Calculated properties

Within rVV10, a 2D sheet of GeBi₂SeTe₃ (bilayer, one layer rotated by 180°, Se over deeper-lying Te) (remark: doubtful) is found to have a vacuum work function of 4.22 eV.
SnKP (space group No. 186) was studied in PBEsol, where its hole conductivity effective mass (directional harmonic mean) equals 0.384 m_0.
Within LDA, a 2D sheet of gallium monoselenide is found to have a VBM depth below vacuum of 6.08 eV.
TiZr (space group No. 164) (m/n superlattice, m = 2, n = 2) was studied in SCAN, where its theoretical band-gap energy equals 0.00 eV.
Within PBE, a sheet of FeBr2 (two layers, parallel, Br over Br) is found to have a near-Fermi-level density of states (DOS, window half-width ≈ 0.2 eV) of 0.861 states/eV per atom, a spin polarization ratio near the Fermi energy of -100 % and a largest atomic spin magnetic moment of 3.384 Bohr magnetons.
Within MACE-MPA-0 (machine-learned potential), La₂Te₂BrCl (space group No. 26) (m/n superlattice, m = 1, n = 1) is found to have a shear modulus (VRH average) of 25.99 GPa, a Young's modulus (Voigt–Reuss–Hill average) of 67.49 GPa, an ω_max(Γ) of the simulation cell of 180.0 cm^-1, a νH of 0.298, a polycrystalline longitudinal sound velocity of 3.864 km s⁻¹ and a transverse acoustic velocity vT in polycrystalline form of 2.072 km s⁻¹.
A 2D sheet of cadmium dichloride (parallel-stacked bilayer, Cl on top of Cl) was studied in HSE06, where its theoretical direct gap Eg,dir equals 5.228 eV.
A 2D sheet of zirconium disulphide (bilayer, one layer rotated by 180°, S directly above S) was studied in PBE+D3(BJ), where its VBM depth below vacuum equals 6.38 eV.
FeNi (space group No. 187) was studied in r2SCAN, where its near-Fermi-level density of states (DOS, window half-width ≈ 0.4 eV) equals 0.777 states/eV per atom, its spin polarization ratio near the Fermi energy equals -65.81 % and its largest atomic spin magnetic moment equals 2.774 Bohr magnetons. As measured, Fe0.5Ni0.5 (alloy, Fm-3m) has an ordered moment of 2.54 μB (single crystal, for Fe, 300 K, disordered, neutron scattering).
A 2D sheet of molybdenum(IV) telluride was studied in MS2, where its EA equals 3.87 eV.
Within PET-OMAD-S (machine-learned potential), Al₂AsP (space group No. 123) (m/n superlattice, m = 1, n = 1) is found to have a formation energy per atom of -0.28 eV/atom.
Al₂Pt₂SrBa (space group No. 25) (m/n superlattice, m = 1, n = 1) was studied in PBE, where its average volume per atom equals 26.5 Å^3/atom.
Within PBEsol, InScN₂ (space group No. 156) (m/n superlattice, m = 4, n = 4) is found to have a formation energy per atom of -0.91 eV/atom.
PtTiSiGe (space group No. 6) (m/n superlattice, m = 1, n = 1) was studied in PBEsol, where its density equals 9.114 g/cm³, its avg. NN distance rNN equals 2.530 Å, its a-axis lattice constant equals 5.532 Å, its cell parameter along the b axis equals 3.617 Å, its unit cell dimension c equals 6.260 Å and its lattice angle β of the conventional cell equals 91.17 degrees.
Within PW91, TiZrSiGe (space group No. 6) (m/n superlattice, m = 1, n = 1) is found to have an average volume per atom of 17.1 Å^3/atom.
FeSeS (space group No. 10) (m/n superlattice, m = 1, n = 1) was studied in PET-OMat-S+D3(BJ) (machine-learned potential), where its ΘD (elastic) equals 565.8 K.
Within vdW-DF-cx, a 2D sheet of zinc aluminum sulfide (parallel-stacked bilayer, S on top of Al) (remark: doubtful) is found to have a vacuum work function of 3.06 eV.
Within rVV10, a 2D sheet of GaInS₂ (parallel-stacked bilayer, S on top of S) (remark: doubtful) is found to have a VBM depth below vacuum of 6.52 eV.
Within PBEsol, AuPt (space group No. 65) (m/n superlattice, m = 3, n = 3) is found to have an avg. distance from Pt to its 10 NNs of 2.761 Å.
NbZrCN (space group No. 160) was studied in PBE, where its theoretical band-gap energy equals 0.00 eV.
Within PBEsol, LiAgF (space group C2/m) (2 + 2 superlattice) is found to have a density of 5.325 g/cm³, an avg. NN distance rNN of 2.145 Å, an a-axis lattice constant of 5.148 Å, a cell parameter along the b axis of 5.189 Å, a unit cell dimension c of 6.249 Å and a lattice angle β of the conventional cell of 90.73 degrees.
Within LDA, BiAlTi₂ (space group No. 51) (remark: doubtful) is found to have a formation energy per atom of -0.10 eV/atom.
PdPtGe2 (space group Pmc21) (1 + 1 superlattice) was studied in PBE, where its near-Fermi-level density of states (DOS, window half-width ≈ 0.4 eV) equals 0.297 states/eV per atom.
Within PBEsol, Sn₂GeSiO₈ (space group No. 65) is found to have an electron band mass of 0.23 m_0.
GaAlB₄N₆ (space group No. 6) (m/n superlattice, m = 1, n = 1) was studied in MACE-MPA-0 (machine-learned potential), where its formation energy per atom equals -0.80 eV/atom.
Within r2SCAN, PtPdGeSi (space group No. 6) (m/n superlattice, m = 1, n = 1) is found to have a near-Fermi-level density of states (DOS, window half-width ≈ 0.4 eV) of 0.263 states/eV per atom.
HfZrCN (space group P3m1) (4 + 4 superlattice) was studied in PBEsol, where its theoretical band-gap energy equals 0.00 eV.
Within CHGNet 0.3.0+D3(BJ) (machine-learned potential), In2PAs (space group Pmn21) is found to have an average volume per atom of 26.7 Å^3/atom.
Within PBE, ZnPb₂MgTe₄ (space group No. 8) is found to have an avg. distance from Pb to its 4 NNs of 3.215 Å.
Zn₃Mg₃S₄Se₂ (space group No. 146) (m/n superlattice, m = 2, n = 2) was studied in PBE (remark: doubtful: it includes the strain energy of another functional's geometry), where its formation energy per atom equals -1.02 eV/atom.
molybdenum was studied in r2SCAN, where its near-Fermi-level density of states (DOS, window half-width ≈ 0.4 eV) equals 0.596 states/eV per atom, its free-carrier plasma energy averaged over all directions equals 8.642 eV and its ρ × λ (directional average) equals 6.243 10⁻¹⁶ Ω m². In experiments on Mo (Im-3m), the plasma energy is 7.46 eV (by Drude fit to optical constants). In experiments on Mo (Im-3m), the product of resistivity and mean free path is 7.7 10⁻¹⁶ Ω m² (film, 295 K, by Fuchs' model, Fuchs-Sondheimer fit of resistivity against thickness).
CoPdGeSi (space group No. 6) was studied in MACE-MPA-0 (machine-learned potential), where its formation energy per atom equals -0.38 eV/atom.